Task: estimate the hybrid DFT (HSE06) result for rhombohedral InGa4PAs4 [R3m, rhombohedral] (at 2 GPa).
Answer: calculated VBM–CBM gap 1.07 eV

Q: What does DFT-PBEsol give for MgZn4S4Se [R3m]?
A: The Debye temperature from elastic constants is 322.0 K.

Q: What does WC give for cubic Al4P3N [P-43m, cubic]?
A: The CBM effective mass is 0.21 m0.

Q: What does DFT (r2SCAN) give for rhombohedral MgSnBr6 [R-3, rhombohedral] ((0001) plane strained biaxially by +3%)?
A: The E_strain is 5.493 meV per atom and the mean biaxial stress (tension positive) is 0.927 GPa.

Task: estimate the DFT (r2SCAN) result for trigonal HfSiC2 [P3m1, trigonal] (-1% uniaxial deformation along [0001]).
Answer: average volume per atom 13.0 Å³/atom

Q: What does PET-OMat-S (machine-learned potential) give for trigonal Sn3SSeTe [P3m1, trigonal]?
A: The average volume per atom is 28.8 Å³/atom.

Task: estimate the LDA (VWN) result for tetragonal SrBe2PAs [I4mm, tetragonal].
Answer: CBM effective mass 0.61 m0

Q: What does DFT (r2SCAN) give for Ni2PtAg3Bi6 [R-3]?
A: The lowest optical-branch frequency at the BZ center (negative for an imaginary mode) is 54.62 cm^-1.

In the lab, unstrained BaF2 (Fm-3m) shows a volume of 19.86 Å³/atom (diffraction).
Task: estimate the PET-OMat-S (machine-learned potential) result for cubic BaF2 [Fm-3m, cubic] ((110) plane strained biaxially by +1.6%).
Answer: average volume per atom 21.1 Å³/atom

Q: What does DFT-PBEsol give for cubic Ti2C [Fd-3m, cubic]?
A: The electrical resistivity at 300 K is 20.2 μΩ cm.

In experiments on unstrained Cu2GeS3 (Cc), the band gap is 1.59 eV (exciton photoluminescence).
Task: estimate the hybrid DFT (HSE06) result for orthorhombic Cu2GeS3 [Imm2, orthorhombic] (+1.2% uniaxial deformation along [001]) (remark: doubtful).
Answer: calculated VBM–CBM gap 0.77 eV

Q: What does DFT (r2SCAN) give for tetragonal Pd3NiSi2 [P-4m2, tetragonal]?
A: The average volume per atom is 14.6 Å³/atom.